First-principles data

| Compound | Symmetry | Functional | Volume [Å3/atom] | observed |
|---|---|---|---|---|
| SnRb2O3 | Cmcm, No. 63 | r2SCAN meta-GGA | 19.1 | - |
| Ba12BiV7O32 | Cm, No. 8 | r2SCAN meta-GGA | 16.1 | - |
| GaAs | - | r2SCAN meta-GGA | 22.8 | volume = 22.59 Å³/atom (diffraction) |
| Si2SeS3 | C2/c | r2SCAN meta-GGA | 25.1 | - |
| zinc-blende ZnO | - | r²SCAN+rVV10 | 11.7 | ZnO (P63mc): volume = 11.80 Å³/atom (diffraction) |
| fcc La | Fm-3m | r2SCAN meta-GGA | 36.9 | volume = 37.03 Å³/atom (diffraction) |
| V2KO5 | C2/m, No. 12 | r2SCAN meta-GGA | 15.1 | - |
| Ag16BiAl7B8Se32 | P1 | r²SCANh | 22.1 | - |